Calculated properties

We ran HISS on Ga₅P₃Sb₂ (space group R3m, no. 160) (in the In₅P₃Sb₂ lattice) and found that its calculated band gap is 0.00 eV.
When BaMgPF (space group P4/nmm, no. 129) is calculated with HSE06, the calculated band gap is 2.48 eV.
We ran r²SCAN on LaRh₂Pd₄ (space group I4/mmm, no. 139) and found that its calculated band gap is 0.00 eV.
When PbSe2 (space group I4/mcm) (+0.75% uniaxial strain along [100]) is calculated with GGA-PBEsol, the calculated band gap is 0.00 eV.
We ran HSE06 on CdZn₃Se₂STe (space group Cm, no. 8) and found that its calculated band gap is 1.80 eV.
We ran QSGW on Si₂CN₄ (space group Aea2, no. 41) ([001], [100] shear strain component = +2.25%) and found that its calculated band gap is 7.64 eV.
When In₄PAsSb₂ (space group R3m, no. 160) (at 1 GPa) is calculated with HSE06, the calculated band gap is 0.00 eV.
We ran r²SCAN on NaAgBe₂Sb₂ (space group C2/m, no. 12) (remark: doubtful: this method may have relaxed the cell to another structure than the given one) and found that its calculated band gap is 0.53 eV.
In experiments on MgGeN2 (Pna21), the band gap is 4.28 eV (film, optical transmittance). We ran r²SCAN on MgGeN₂ (magnesium germanium nitride) (space group I4̄2d, no. 122) (at 9 GPa) and found that its calculated band gap is 3.51 eV.
We ran HSE06 on Pd5Pb (space group C2/m) and found that its calculated band gap is 0.00 eV.
When Mo3WS4Se4 (space group P1) is calculated with rev-vdW-DF2, the calculated band gap is 0.89 eV.
When TaWNb₂P₄ (space group Fmm2, no. 42) (in the TaWMo₂P₄ lattice) is calculated with r²SCAN, the calculated band gap is 0.00 eV.
When CsKCu₂Cd₂S₄ (space group Cmm2, no. 35) is calculated with DD-r2SCANH, the calculated band gap is 3.79 eV.
We ran HSE06 on La₃As₂Te (space group Immm, no. 71) and found that its calculated band gap is 0.00 eV.
When In₂Al₄P₃Bi₃ (space group P3m1, no. 156) (in the In₂Al₄P₃Sb₃ lattice) is calculated with r2SCAN+SOC, the calculated band gap is 0.00 eV.
We ran HSE06 on RhNi4Al5 (space group P4/mmm) and found that its calculated band gap is 0.00 eV.
We ran DSH on PNO (space group Cc, no. 9) and found that its calculated band gap is 8.72 eV.
We ran HSE06 on Al2PSb (space group P3m1) (+3% biaxial strain in the (0001) plane) and found that its calculated band gap is 0.71 eV.
We ran rVV10 on TiMoReS₆ (space group Cm, no. 8) (at 1.5 GPa) and found that its calculated band gap is 0.00 eV.
When HfZr₂SiO₈ (space group P4̄2m, no. 111) is calculated with RS-DDH, the calculated band gap is 5.98 eV.
We ran HSE06 on Ni₂AuSn (space group Fm3̄m, no. 225) and found that its calculated band gap is 0.00 eV.
We ran HSE06 on BaAg₂Si₂ (space group I4/mmm, no. 139) ((110) biaxial strain, ε = +2%) and found that its calculated band gap is 0.00 eV.
We ran GGA-PBEsol on Li₂BaCaAs₂ (space group P3̄m1, no. 164) (remark: doubtful: it relaxed to a cell whose proportions differ from the given one's by over 8%) and found that its calculated band gap is 0.51 eV.
We ran GW (G0W0 from r2SCAN) on Ba2AuAs (space group R-3m) (on the lattice of Ba2AuP) and found that its calculated band gap is 0.97 eV.